crystal  space group  system  method  remark  result  lab value
PdNiGeSi  Pmn2_1  biaxially strained by +1% in the (100) plane  revPBE  -  DOS near E_F (about ±0.2 eV) 0.331 states/eV per atom; strain energy E_s 0.812 meV per atom; average in-plane normal stress (+ tensile, − compressive) 0.847 GPa  -
MoGeSi  Cmcm  -  DFT (PBE)  doubtful  DOS near E_F (about ±0.2 eV) 0.135 states/eV per atom  -
A15 Nb3Ga  -  +1.5% axial strain in the [001] direction  DFT (PBE)  -  DOS near E_F (about ±0.2 eV) 1.524 states/eV per atom; strain energy E_s 1.621 meV per atom; uniaxial stress (tension positive) 2.320 GPa  -
TiCo2Ni  P4/mmm  in the FeCo2Ni lattice  optB88-vdW  -  DOS near E_F (about ±0.2 eV) 1.037 states/eV per atom; average v_F 2.371 10⁵ m/s; spin polarization near the Fermi level -27.49 %; largest atomic spin magnetic moment 0.695 μ_B  -
Cs3Bi  P6_3/mmc  -  WC  doubtful  DOS near E_F (about ±0.2 eV) 0.104 states/eV per atom  -
HfTi4N5  Immm  pressure: 8 GPa  DFT (PBE)  -  DOS near E_F (about ±0.2 eV) 0.401 states/eV per atom  -
TaBSn2  P3m1  -  DFT (r2SCAN)  -  DOS near E_F (about ±0.2 eV) 0.183 states/eV per atom; average v_F 3.087 10⁵ m/s  -
CoPd3Ge2Si2  P4mm  -  DFT (PBEsol)  -  DOS near E_F (about ±0.2 eV) 0.233 states/eV per atom  -
SrRuO3  Imma  -  DFT (PBE)  -  DOS near E_F (about ±0.2 eV) 0.390 states/eV per atom; spin polarization near the Fermi level -52.37 %; largest atomic spin magnetic moment 1.360 μ_B; structural energy difference relative to the C2/m form -22.33 meV per atom  SrRuO3 (Pnma): ordered moment = 1.4 μB (for Ru, neutron powder diffraction)
AlSb  P4/nmm  -  rev-vdW-DF2  doubtful  DOS near E_F (about ±0.2 eV) 0.552 states/eV per atom; average v_F 8.261 10⁵ m/s  -
Nb  Im-3m  at 9 GPa  DFT (PBEsol)  -  DOS near E_F (about ±0.2 eV) 1.419 states/eV per atom; average v_F 5.946 10⁵ m/s; intraband plasma frequency ω_p (isotropic average) 9.832 eV; product of resistivity and electron mean free path, averaged over directions 3.700 10⁻¹⁶ Ω m²  Nb (Im-3m) at ambient pressure: plasma energy = 7.21 eV (from infrared Drude fit, optical), product of resistivity and mean free path = 3.72 10⁻¹⁶ Ω m² (the material constant of Mayadas et al.)
Ru5Co  P-6m2  -  optB88-vdW  -  DOS near E_F (about ±0.2 eV) 0.919 states/eV per atom; spin polarization near the Fermi level -2.19 %; largest atomic spin magnetic moment 1.084 μ_B  -